Simulation summary

Within GGA-PBE, the (110) surface of Fe3NiB2 (space group Fmm2) (7.0 Å film) is found to have a net magnetic moment of 1.06 μB per atom.
Within r2SCAN+rVV10, orthorhombic indium(II) sulfide is found to have a calculated band gap of 1.26 eV. Experiment gives it a band gap of 1.9 eV (single crystal, 300 K, optical measurements).
The (100) surface of orthorhombic ZnGeN2 (space group Pna21) (13.6 Å film) was studied in HSE06@PBE, where its calculated band gap equals 2.42 eV. As measured, bulk ZnGeN2 (beta-NaFeO2-type orthorhombic, Pna21) has a band gap of 3.4 eV (powder, UV-vis diffuse reflectance).
A neutral Se-on-Te antisite (site 1 of 3) in Sb4SeTe5 (space group P-1) (30-atom cell, from the pure elements) was studied in r2SCAN+rVV10 (remark: doubtful: it includes the strain energy of another functional's geometry), where its formation energy equals -0.10 eV.
The (100) surface of Y2AlSi2 (space group Immm) (6.1 Å film) was studied in GGA-PBE, where its work function equals 3.60 eV.
a (11-20)-oriented nickel disilicide surface (space group P-3m1) (5.7 Å thick layer) was studied in MACE-MPA-0 (machine-learned potential), where its surface energy equals 1.16 J/m².
Within GGA-PBEsol, a 2D sheet of 3R-tantalum(IV) selenide (4 layers thick) is found to have a density of states within about 0.2 eV of the Fermi level of 0.784 states/eV per atom.
Within HSEsol, the (110) surface of rock-salt SrTe (space group Fm-3m) (4.7 Å film) is found to have a calculated band gap of 3.01 eV. When bulk SrTe (Fm-3m) is measured, the smallest direct gap is 3.6 eV (optical spectroscopy).
Within GGA-PBEsol, a (101)-oriented nickelous oxide surface (space group P42/mmc) (12.1 Å thick layer) is found to have a calculated band gap of 0.00 eV. In experiments on bulk NiO (Fm-3m), the band gap is 4.2 eV (probably optical gap).
Within GGA-PBEsol, SnCuAg2 (space group P21/m) (remark: without LO-TO splitting) is found to have a highest zone-center phonon frequency of 178 cm⁻¹.
Cu incorporated on the Ga sublattice (Cu_Ga) in GaV6Si (space group Pm-3) (sublattice concentration 1/4) was studied in GGA-PBE, where its density of states within about 0.4 eV of the Fermi level equals 1.308 states/eV per atom.
Within DFT-LDA, a neutral Cu vacancy in MgCu4Sn (space group F-43m) (24-atom cell, from the pure elements) (remark: doubtful: it includes the strain energy of another functional's geometry) is found to have a formation energy of 1.31 eV.